DFT results

Crystal, Space group, Case, measured, Theory, Remark, Result
L12 TiCo₃, Pm3̄m, (110)-plane biaxial strain: +1.2%, -, LAK, doubtful, net moment 0.71 μB per atom
Zn₂CdSe₂Te, Cmc2₁, -, -, r²SCAN, -, volume 26.4 Å³ per atom
Al2S3, R-3, -, -, r²SCAN+rVV10, -, volume 17.5 Å³ per atom
TiRuAl₆, P4/mmm, -, -, HSE, -, volume 14.8 Å³ per atom
Ag₂CuSiSSe₃, Cm, -, -, HSE, doubtful: it includes the strain energy of another functional's geometry, energy of formation -0.31 eV per atom
Ca2LaCu, P4mm, -, -, HSE, -, lowest optical phonon at the zone centre (negative if imaginary) 71.13 cm⁻¹
Au₂CuPSe₄, I4̄, -, -, GGA-PBEsol, -, highest zone-centre vibration of the computed cell 325.1 cm⁻¹
ordered PtS₀.₅Se₁.₅, P3̄m1, -, -, r²SCAN+rVV10, doubtful: the gap is so narrow that the bands may be crossed or inverted, calculated band gap 0.08 eV
ordered Al₀.₅Ga₁.₅Se₃, P1, -, -, B3LYP, -, volume 27.3 Å³ per atom
PbHg2ZnS4, Pmm2, -, -, HSE, -, calculated band gap 1.34 eV
Bi2TlO4F, C2/m, -, -, r²SCAN+D3(BJ)-ATM, -, static permittivity 38.5
Cs₂SiCl₄Br₂, I4/mmm, -, -, r²SCAN, -, energy of formation -1.70 eV per atom
WPt₃, Pm3̄m, -, -, r²SCAN, -, energy of formation -0.01 eV per atom
Ag₃SnF₇, Cm, -, -, r²SCAN, -, mean electron mass 0.50 electron masses
ordered Cd₀.₇₅Hg₀.₂₅S, P4̄3m, -, -, rev-vdW-DF2, -, energy of formation -0.61 eV per atom
NbIr, P4/mmm, (110)-plane biaxial strain: +1.6%, -, r²SCAN, without LO-TO splitting, top optical phonon 198 cm⁻¹
foordite (SnNb₂O₆), -, uniaxial strain ε = -1.2% along [100], unstrained SnNb2O6 (C2/c): volume 12.87 Å³/atom (diffraction), SevenNet-0 (machine-learned potential), -, volume 13.6 Å³ per atom
Mg₂HfO₄, Pbam, -, -, GGA-PBEsol, -, lowest optical phonon at the zone centre (negative if imaginary) 82.15 cm⁻¹
YCuIn₅, P4/mmm, -, -, optB88-vdW, -, volume 23.8 Å³ per atom
L21 TiCu₂Al, -, (110)-plane biaxial strain: -1%, -, PBEsol+DMFT, -, largest lasting moment of a d shell in the paramagnet 0.112 μB; largest instantaneous moment of a d shell 1.659 μB; mass enhancement of the quasiparticles 1.144
Mg₅Au, P4/mmm, fixed Mg₅Ni cell, -, optB88-vdW, -, density of states within about 0.2 eV of the Fermi level 0.364 states/eV per atom
CaLaPb₆, Fm3̄m, -, -, r²SCAN, -, bulk modulus 47 GPa
NaInZrF₆, P312, -, -, r²SCAN+SOC, -, mean electron mass 0.93 electron masses
LiBSiS₄, I4̄, -, -, GGA-PBEsol, without LO-TO splitting, top optical phonon 662 cm⁻¹
NaZn₂AlTe₄, I4̄2m, -, -, PET-OMat-S (machine-learned potential), without LO-TO splitting, top optical phonon 301 cm⁻¹
Ge3S2Se2Te2, P3m1, -, -, r²SCAN+rVV10, -, energy of formation -0.10 eV per atom
Ta₂PdSi₂, Immm, -, -, r²SCAN, -, lattice constant a 3.772 Å; lattice constant b 5.196 Å; lattice constant c 7.652 Å; density 11.61 g/cm³; mean distance to the nearest neighbour 2.478 Å; mean distance from Ta to its 15 nearest neighbours 2.961 Å
Ba₂TlSbO₆, I4/m, -, -, SevenNet-0 (machine-learned potential), doubtful: the cell is unstable against strain in DFT, elastic constant C44 36.38 GPa; Poisson's ratio (Hill average) 0.334
Bi₂Se₂Te, Immm, -, Bi2Se2Te (R-3m): volume 29.43 Å³/atom (diffraction), GGA-PBEsol, -, volume 33.4 Å³ per atom
Sn₃Si₂Ge₂C₃, Cm, -, -, GGA-PBEsol, doubtful, energy of mixing from Sn3Si4C3 and Sn3Ge4C3 in the Cm structure 21.10 meV/atom
MgAs₂, I4₁22, -, -, GW (G₀W₀@r²SCAN), -, calculated band gap 1.61 eV
ordered In₀.₂₅Ga₀.₇₅As, Pmm2, (010)-plane biaxial strain: +1%, "In0.25Ga0.75As (alloy, F-43m): band gap 1.18 eV (film, strained on GaAs, optical measurement)", HSE, -, calculated band gap 0.76 eV